r2SCAN+rVV10 run on triclinic C18H18Cl2N2O2 (#2), ε_biax = -1% in the (010) plane finished: volume = 9.5 Å³/atom; vs measured: unstrained C18H18Cl2N2O2 (P-1): volume 10.47 Å³/atom (295 K, diffraction)
MACE-MPA-0 (machine-learned potential) run on tetragonal NbTiBa2O6 (#123) finished: volume = 13.8 Å³/atom
r2SCAN+D3(BJ) run on trigonal NbW3S2Se4Te2 (#156) finished: density of states within about 0.4 eV of the Fermi level = 0.310 states/eV per atom
PBEsol run on orthorhombic Ni2Pd3PtFe2 (#47) finished: net moment = 1.14 μB/atom
PET-OMat-S (machine-learned potential) run on Fe6IrPdAl8 (I4/mmm) finished: lowest optical phonon at the zone centre (negative if imaginary) = -150.6 cm⁻¹
SG4 run on orthorhombic GeSi5 (#21), biaxially strained by +3% in the (001) plane, cell otherwise fixed (remark: doubtful: the gap is so narrow that the bands may be inverted) finished: hole mass (harmonic mean over directions) = 0.208 m_e
DSH run on α-nitrogen (#205), initialized in the P213 phase finished: theoretical band gap = 15.03 eV; vs measured: N2 (Pa-3): optical gap 8.5 eV (film, 6 K, VUV absorption)
rigid-ion Morse (force field) run on B1 zinc oxide, uniaxial strain ε = -0.5% along [111] finished: energy relative to the unstrained cell = 0.215 meV/atom, uniaxial stress, positive in tension = -1.520 GPa
PET-MAD-S 1.6+D3(BJ) (machine-learned potential) run on S (P-1), at 1 GPa finished: volume = 24.2 Å³/atom; vs measured: S (Fddd) at ambient pressure: volume 26.15 Å³/atom (293 K, diffraction)
PET-MAD-S 1.6 (machine-learned potential) run on monoclinic SnCdCu2S2Se2 (#7) finished: energy of formation = -0.50 eV/atom
r2SCAN run on monoclinic Pt2PdCo2 (#12), in the Co2PdNi2 lattice finished: net moment = 0.97 μB/atom
PET-OMAD-S (machine-learned potential) run on hexagonal AlPd2Ti (#194) finished: energy of formation = -0.71 eV/atom
mBEEF run on tetragonal Ta2PbBaO6 (#123) finished: volume = 13.5 Å³/atom
r2SCAN+SOC run on tetragonal RuSr2LiO6 (#87) finished: density of states within about 0.2 eV of the Fermi level = 0.367 states/eV per atom, largest spin moment on one atom = 0.713 μB, largest orbital moment on one atom, in size = 0.075 μB
LDA run on monoclinic Y2CaBaO8 (#8) finished: density of states within about 0.4 eV of the Fermi level = 0.828 states/eV per atom
HISS run on tetragonal Ga2Rh4CrAl (#123) finished: volume = 13.4 Å³/atom